Computed values

## ZnCd$_{2}$MgTe$_{4}$ [Amm2]
PBEsol results
bulk modulus: 42 GPa

## Cr$_{4}$NbTi [F-43m]
PBEsol results
volume: 13.2 Å³ per atom

## SrBeSbH [P3m1], +3% uniaxial strain along [0001]
PET-MAD-S 1.6 (machine-learned potential) results
volume: 19.5 Å³ per atom

## Hg$_{2}$SnRb$_{2}$Te$_{4}$ [C2/m]
PBEsol results
volume: 35.0 Å³ per atom

## lanthanum diselenide [Immm], +2.25% (010) biaxial strain, out-of-plane dimension fixed
r²SCAN results
lowest optical phonon at the zone centre (negative if imaginary): -48.77 cm⁻¹
mean electronic relative permittivity: 6.315
long-wavelength refractive index (mean over directions): 2.513

## GaBP$_{2}$ [P-4m2], under uniaxial strain of -1% in the [001] direction
PBEsol+D3 results
calculated smallest direct gap: 0.672 eV

## CdZnHgMgTe$_{4}$ [Cm], -3% (010) biaxial strain, out-of-plane dimension fixed
PBEsol results
remark: without LO-TO splitting
highest zone-center phonon: 277 cm⁻¹

## BaSiTeO$_{6}$ [P-6c2]
r2SCAN+D3(BJ)-ATM results
formation energy: -2.33 eV per atom

## MnFe2Co [R-3m]
MACE-MPA-0 (machine-learned potential) results
lowest optical phonon at the zone centre (negative if imaginary): 82.40 cm⁻¹

## Cs$_{2}$ClBr [P4/mmm]
PBEsol results
remark: without LO-TO splitting
highest zone-center phonon: 88 cm⁻¹

## BiZnS$_{2}$Cl [C2/m]
SevenNet-l3i5 (machine-learned potential) results
shear modulus (Hill average): 16.20 GPa
Young's modulus (Hill average): 42.52 GPa
Poisson's ratio (Hill average): 0.313
longitudinal speed of sound in a polycrystal: 3.259 km/s
transverse speed of sound in a polycrystal: 1.701 km/s
elastic Debye temperature: 201.7 K

## SnBaS$_{2}$ [Pm]
MN15-L results
calculated band gap: 0.99 eV
experimental value: SnBaS2 (monoclinic, P21/c): band gap 2.4 eV

## CuBa$_{2}$O$_{2}$I [R-3m]
PET-OMAD-S (machine-learned potential) results
volume: 27.1 Å³ per atom
experimental value: CuBa2O2I (P21/m): volume 28.10 Å³/atom (diffraction)

## r-boron nitride [R3m], under uniaxial strain of +1.5% in the [11-20] direction
GFN1-xTB (tight binding) results
calculated smallest direct gap: 3.982 eV
experimental value: BN (hexagonal (layered), P63/mmc): smallest direct gap 6.42 eV (film, 300 K, photocurrent excitation spectroscopy)

## Cd$_{4}$MgSe$_{5}$ [R3m], +2.4% (0001) biaxial strain, out-of-plane dimension fixed
r²SCAN results
lowest optical phonon at the zone centre (negative if imaginary): 26.48 cm⁻¹

## Mg$_{3}$AuPt$_{2}$ [P4/mmm], under 3 GPa pressure
HSE06 results
volume: 15.8 Å³ per atom

## SnGa$_{2}$ZnAs$_{4}$ [I-42m]
PBEsol results
shear modulus (Hill average): 37.20 GPa
Young's modulus (Hill average): 93.65 GPa
elastic constant C11: 98.05 GPa
elastic constant C12: 48.28 GPa
elastic constant C13: 47.48 GPa
elastic constant C33: 99.46 GPa

## rhombohedral tetraaluminium tricarbide [R-3m], under uniaxial strain of -2.4% in the [11-20] direction
r²SCAN results
volume: 11.3 Å³ per atom
experimental value: unstrained Al4C3 (R-3m): volume 11.42 Å³/atom (diffraction)

## TaTi$_{2}$ZrGe$_{2}$ [P4mm]
optPBE-vdW results
formation energy: -0.56 eV per atom

## PtCu [P4/mmm]
PBEsol results
remark: without LO-TO splitting
highest zone-center phonon: 240 cm⁻¹

## ZnPdRhCd [F-43m]
PBEsol results
lowest optical phonon at the zone centre (negative if imaginary): 152.9 cm⁻¹

## Ag$_{2}$AsS$_{3}$ [Imm2], -4.5% (100) biaxial strain, out-of-plane dimension fixed
HSE06 results
remark: doubtful: it relaxed to a cell whose proportions differ from the given one's by over 8%
calculated band gap: 0.00 eV

## CuNiTiSi$_{2}$ [I-4m2]
BLYP results
density of states within about 0.2 eV of the Fermi level: 0.424 states/eV per atom

## Zn$_{4}$Co$_{3}$Rh [P4/mmm]
PBEsol results
density of states within about 0.2 eV of the Fermi level: 1.315 states/eV per atom
spin polarisation near the Fermi level: -79.40 %
shear modulus (Hill average): 68.67 GPa
Young's modulus (Hill average): 183.2 GPa
elastic constant C11: 322.2 GPa
elastic constant C12: 57.94 GPa